Simulation summary

| Crystal | Symmetry | System | Method | Remark | Result | experiment |
|---|---|---|---|---|---|---|
| CoPd3Ni2Si3 | I-4m2 | at 12 GPa | PBEsol | - | mean density of states in a window of roughly ±0.2 eV centred on E<sub>F</sub> 0.618 states/eV per atom | - |
| rhombohedral HfO<sub>6</sub>SnZn<sub>2</sub> | R3 | - | MACE-MPA-0 (machine-learned potential) | without LO-TO splitting | highest optical phonon frequency at Γ 704 cm^-1 | - |
| trigonal AlBNP | P3m1 | at the lattice parameters of GaBNP | r2SCAN+rVV10 | - | mean density of states in a window of roughly ±0.2 eV centred on E<sub>F</sub> 0.132 states/eV per atom | - |
| Al6NP5 | C222 | - | PBE | - | average electron effective mass 0.28 m_0 | - |
| Ti3Co3SnSi2 | P-62m | - | r2SCAN | - | ρ 6.551 g/cm^3; mean nearest-neighbour distance 2.390 Å; unit-cell parameter a 6.083 Å; c-axis length 3.918 Å; Sn-site bond length averaged over the 9 nearest neighbours 2.640 Å | - |
| tetragonal ordered Zr<sub>0.25</sub>Ti<sub>0.75</sub>O<sub>2</sub> | P-4m2 | - | PBEsol | - | mean atomic volume 12.0 Å³/atom | - |
| rhombohedral LiO<sub>3</sub>Ta | R3 | R3-ordered, unlike-pair fraction 61% | PBE | - | mean atomic volume 11.9 Å³/atom | LiO3Ta (R3c): volume 10.57 Å³/atom (293 K, diffraction) |
| cubic O<sub>3</sub>SrZr | Pm-3m | - | PBE | - | ρ 5.178 g/cm^3; mean nearest-neighbour distance 2.260 Å; unit-cell parameter a 4.175 Å; Zr-site bond length averaged over the 6 nearest neighbours 2.087 Å | density 5.48 g/cm³ (cubic, theoretical (X-ray) density), a = 4.154 Å (cubic perovskite) |
| trigonal C<sub>2</sub>Na<sub>2</sub>Pt | P-3m1 | - | HSE06@PBE | - | calculated min. direct gap 1.122 eV | - |
| trigonal CrN<sub>6</sub>Nb<sub>3</sub>Ti<sub>2</sub> | P3m1 | - | PBEsol | - | mean atomic volume 9.7 Å³/atom | - |
| orthorhombic O<sub>2</sub>Zr | Pca2<sub>1</sub> | (001) in-plane biaxial strain of +0.5% | r2SCAN | doubtful | average electron effective mass 1.94 m_0 | - |
| Ti3GeO8 | Cm | +1.5% biaxial strain in the (100) plane | GFN1-xTB (tight binding) | doubtful: it relaxed to a cell whose proportions differ from the given one's by over 8% | average electron effective mass 1.74 m_0 | - |
| cubic Heusler GaMn<sub>3</sub> | - | - | r2SCAN | not the ground state; doubtful | elastic stiffness constant C<sub>11</sub> 61.49 GPa; elastic stiffness constant C<sub>12</sub> 72.77 GPa; elastic stiffness constant C<sub>44</sub> 89.62 GPa | - |
| trigonal CGePb | P3m1 | - | MACE-MPA-0 (machine-learned potential) | - | bulk modulus K 57 GPa | - |
| orthorhombic Se<sub>4</sub>SnW | Pmn2<sub>1</sub> | - | r2SCAN | - | calculated bandgap energy 0.00 eV | - |
| cubic Ag<sub>2</sub>AlLi | Fm-3m | - | PBE+D3(BJ) | - | bulk modulus K 88 GPa | - |
| orthorhombic Al<sub>2</sub>InN<sub>6</sub>Sc<sub>3</sub> | Pmm2 | - | HSE06 | - | calculated bandgap energy 2.16 eV | - |
| trigonal AsBiCaMg<sub>2</sub> | P3m1 | - | PBE | - | formation energy per atom -0.72 eV per atom | - |
| cubic ordered AlSb<sub>0.25</sub>As<sub>0.75</sub> | P-43m | (001) in-plane biaxial strain of -0.75% | HSE06@PBE | - | calculated bandgap energy 1.31 eV | - |
| monoclinic AlGa<sub>2</sub>P<sub>3</sub> | Cc | - | PBEsol | - | ρ 3.551 g/cm^3; mean nearest-neighbour distance 2.355 Å; unit-cell parameter a 11.52 Å; b 6.654 Å; c-axis length 7.401 Å; conventional unit-cell parameter β 121.3 ° | - |
| trigonal CPbSiSn | P3m1 | - | PET-MAD-S 1.6 (machine-learned potential) | - | mean atomic volume 22.0 Å³/atom | - |
| CuPt-ordered In2PAs | R3m | +1.5% biaxial strain in the (0001) plane | PBE | - | mean atomic volume 28.4 Å³/atom | - |
| Sb<sub>2</sub>Se<sub>2</sub>SnTe<sub>2</sub> | - | freestanding sheet, uniaxial strain of +1.6% parallel to the shortest primitive vector | LDA | doubtful | IP 4.82 eV | - |
| monoclinic HfPdSe<sub>4</sub> | P2/m | at the lattice parameters of HfPdTe<sub>4</sub> | LDA | - | calculated bandgap energy 0.00 eV | - |
| Ho2Co2Pb | P4/mbm | - | PBE | 4f levels left out | calculated gap between occupied and unoccupied bands at the sampled k-points (may overestimate the band gap, reported as 0 below 0.1 eV) 0.00 eV | - |
| SrHF | F-43m | +0.75% biaxial strain in the (001) plane | GW (G0W0 from PBE) | - | calculated bandgap energy 7.39 eV | - |
| LaYO3 | C2/m | - | mBJ | - | average electron effective mass 3.25 m_0 | - |
| MgO | Fm-3m | - | WC | - | calculated bandgap energy 4.42 eV | band gap 7.7 eV (approximate) |
| 1T-SnSe2 | P-3m1 | -0.5% biaxial strain in the (0001) plane | LDA | without LO-TO splitting | highest optical phonon frequency at Γ 248 cm^-1 | - |
| trigonal ordered Mg<sub>0.5</sub>Cd<sub>0.5</sub>Te | P3m1 | (0001) in-plane biaxial strain of +0.75% | WC | - | calculated bandgap energy 1.25 eV | - |
| tetragonal CoGeNiSi | P4mm | at the lattice parameters of PtNiGeSi | rSCAN | - | mean density of states in a window of roughly ±0.2 eV centred on E<sub>F</sub> 0.430 states/eV per atom; Fermi-surface average of v<sub>F</sub> 2.912 10⁵ m/s; largest local magnetic moment (spin contribution) 1.093 μ_B | - |
| trigonal C<sub>2</sub>K<sub>2</sub>Pd | P-3m1 | - | LDA | doubtful | orientationally averaged effective hole mass (harmonic average) 0.742 m_0 | - |